Computed values

| crystal | space group | case | functional | remark | result | lab value |
|---|---|---|---|---|---|---|
| NaAgSe | Cmme | - | HSE | - | calculated smallest direct gap 3.361 eV | - |
| wurtzite gallium arsenide | - | +1.5% equibiaxial strain in (11-20) | GGA-PBEsol | - | volume 23 Å³/atom | unstrained GaAs (F-43m): volume = 22.59 Å³/atom (diffraction) |
| LiBi | R-3m | - | SevenNet-l3i5 (machine-learned potential) | - | formation energy -0.4 eV/atom | - |
| La2PdNiSb2 | P-6m2 | - | GGA-PBEsol | without LO-TO splitting | highest zone-center phonon 213 cm-1 | - |
| Ti6MnCo | I4/mmm | at p = 6 GPa | LDA | - | density of states within about 0.2 eV of the Fermi level 1.201 states/eV per atom | - |
| Ta11Mo | Immm | - | PET-MAD-S 1.6 (machine-learned potential) | - | lowest optical phonon at the zone centre (negative if imaginary) 71.85 cm⁻¹ | - |
| Ba2TcO4 | I4/mmm | using the Sr2TcO4 cell parameters | r²SCAN | - | density of states within about 0.2 eV of the Fermi level 0.319 states/eV per atom | - |
| PoCl2 | P4/mmm | optimization started from an orthorhombic Pmmm cell | HISS | - | elastic constant C44 -26.99 GPa; energy relative to the P4/mmm structure -1.18 meV/atom | - |
| Ga3B3N4As2 | Amm2 | - | r²SCAN+D3(BJ) | - | reflectance at 589 nm 21.55 %; refractive index at 589 nm 2.714; extinction coefficient at 589 nm 0.209; refractive index at 193 nm 1.954; extinction coefficient at 193 nm 1.868 | - |
| Sn2Si5C6Ge | R3m | at p = 5 GPa | GFN1-xTB (tight binding) | - | volume 13 Å³/atom | - |
| PbPr2Sc2O7 | I4/mmm | at 2 GPa | GGA-PBEsol | - | lattice constant a 3.990 Å; lattice constant c 20.45 Å; density 7.049 g/cm³; mean distance to the nearest neighbour 2.132 Å; shortest distance from Pb to its first shell of neighbours 2.821 Å; longest distance from Pb to its first shell of neighbours 3.046 Å | - |
| CuNbO3 | C2/m | uniaxially strained by +0.5% along [001] | r²SCAN | - | energy relative to the unstrained cell 0.010 meV/atom; uniaxial stress, positive in tension 0.396 GPa | - |
| C4N5Se3 | P-1 | -1% equibiaxial strain in (001) | r²SCAN+D3(BJ) | - | volume 14 Å³/atom | - |
| Na2PdBr6 | R-3 | - | r²SCAN-L | doubtful: it includes the strain energy of another functional's geometry | formation energy -1.1 eV/atom | - |
| Mg3TeSe2 | Immm | +2% biaxial strain in the (010) plane, other dimensions held | GGA-PBEsol | - | hole mass (harmonic mean over directions) 0.493 m_e; energy relative to the unstrained cell 7.365 meV/atom; mean in-plane stress, positive in tension 2.577 GPa | - |
| NaNCO | R3m | -1.2% equibiaxial strain in (0001) | HSE | - | calculated band gap 5.9 eV | - |
| rhombohedral sulfur | R-3 | +1.5% equibiaxial strain in (0001) | PBEsol+D3 | - | electron effective mass 1.31 m_e | - |
| Ge5Si10C | P3m1 | - | r²SCAN | - | density 3.454 g/cm³; mean distance to the nearest neighbour 2.293 Å; lattice constant a 3.803 Å; lattice constant c 25.18 Å; mean distance from the Ge site to its 4 nearest neighbours 2.365 Å | - |
| InLiO2 | P63/mmc | - | HSE | - | electron effective mass 0.34 m_e | - |
| Ti2MnIn | P4/mmm | at p = 2 GPa | GGA-PBEsol | - | volume 15 Å³/atom | - |
| NbWCo10 | P312 | at p = 3 GPa | r²SCAN | - | density of states within about 0.4 eV of the Fermi level 1.004 states/eV per atom; spin polarisation near the Fermi level -56.25 %; largest spin moment on one atom 1.616 μB | - |
| Mg2Ti3O8 | C2/m | - | GGA-PBEsol | - | elastic Debye temperature 543.5 K | - |
| Au3Cu | Pmmn | -0.8% equibiaxial strain in (001) | GGA-PBEsol | - | volume 16 Å³/atom | unstrained Au3Cu (Pm-3m): volume = 15.76 Å³/atom (diffraction) |
| SiI3At | Pmn21 | - | HSE06+D3 | - | electron effective mass 1.70 m_e | - |